## AgAsCa in P-6m2, no. 187
r2SCAN results
calculated band gap: 0.00 eV

## CoTi₂ in I4/mcm, no. 140
MS-B86bl results
volume: 14.8 Å³ per atom
observed: CoTi2 (Fd-3m): volume 12.70 Å³/atom (diffraction)

## LiCrS2 in C2/m
HSE06 results
largest spin moment on one atom: 2.971 μB
observed: LiCrS2 (phase not stated): ordered moment 2.26 μB (for Cr, 4.2 K)

## FeInMn₆O₂ in Fm-3m, no. 225, -2.4% biaxial strain parallel to (001)
SevenNet-0 (machine-learned potential) results
volume: 16.2 Å³ per atom